DFT results

Experimentally, MgTiO3 (R-3) has a highest zone-centre phonon of 714 cm⁻¹ (powder, 293 K, Raman spectroscopy). Within DFT-HSE06, orthorhombic perovskite magnesium titanate [Pnma] (remark: without LO-TO splitting) is found to have a highest Γ-point phonon frequency of 814 cm-1. Lu2CCl2 [R-3m] (at 1.5 GPa) was studied in SevenNet-l3i5+D3(BJ) (machine-learned potential) (remark: without LO-TO splitting), where its highest Γ-point phonon frequency equals 455 cm-1. BaAl2O4 (barium aluminate) [P6322] (+5.4% shear strain between [1-100] and [0001]) was studied in r2SCAN+D3(BJ)-ATM (remark: without LO-TO splitting), where its highest Γ-point phonon frequency equals 952 cm-1. Within DFT-PBEsol, SrIr2As2 [I4/mmm] (remark: without LO-TO splitting) is found to have a highest Γ-point phonon frequency of 266 cm-1. 2-manganese tetraphosphide was studied in DFT-r2SCAN (remark: without LO-TO splitting), where its highest Γ-point phonon frequency equals 538 cm-1. Within DFT-HSE06, P2OSeS [P1] (on the lattice of As2OSeS) (remark: without LO-TO splitting) is found to have a highest Γ-point phonon frequency of 904 cm-1. In experiments on SbBiO4 (C2/c), the highest zone-centre phonon is 783 cm⁻¹ (powder, Raman). Within DFT-r2SCAN, kyawthuite (SbBiO4) [C2/c] (remark: without LO-TO splitting) is found to have a highest Γ-point phonon frequency of 678 cm-1. Within DFT-r2SCAN, Ni4AlGe3 [Im-3m] (remark: without LO-TO splitting) is found to have a highest Γ-point phonon frequency of 290 cm-1. Y2IrNi3 [R-3m] was studied in PET-OMat-S (machine-learned potential) (remark: without LO-TO splitting), where its highest Γ-point phonon frequency equals 255 cm-1. CaLu2AlO [P4/mmm] was studied in DFT-HSE06 (remark: without LO-TO splitting), where its highest Γ-point phonon frequency equals 414 cm-1. Within DFT (LDA), cubic titanium carbide (+2% uniaxial strain along [111], other dimensions held) (remark: without LO-TO splitting) is found to have a highest Γ-point phonon frequency of 548 cm-1. ZrPdAl [P63/mmc] was studied in DFT-PBEsol (remark: without LO-TO splitting), where its highest Γ-point phonon frequency equals 306 cm-1.